W₃GeV₅ in Fmm2 by SevenNet-0 (machine-learned potential) => lowest optical phonon at the zone centre (negative if imaginary) 64.24 cm⁻¹
zinc-blende tantalum carbide by r2SCAN => volume 14 Å³/atom; vs experiment: TaC (Fm-3m): volume = 11.04 Å³/atom (diffraction)
tungsten disulfide, 2D slab, +1.6% biaxial strain in its plane by Stillinger-Weber (force field) (remark: without LO-TO splitting) => highest zone-center phonon frequency 487 cm-1
GeSn₂N₄ in R3m by PBEsol => lowest optical phonon at the zone centre (negative if imaginary) 96.51 cm⁻¹
BiFe2AlO6 in R3 by MACE-MPA-0 (machine-learned potential) => bulk modulus 155 GPa
Ga₈SeS₇ in P3m1 by RPBE+D3 => mean electron effective mass 0.61 m_e
platinum in Fm-3m by PBEsol => elastic constant C44 76.57 GPa; vs experiment: C44 = 76.5 GPa (fcc)
Li₃CoAl₉Si₅ in P-62m by PBE => formation energy -0.2 eV/atom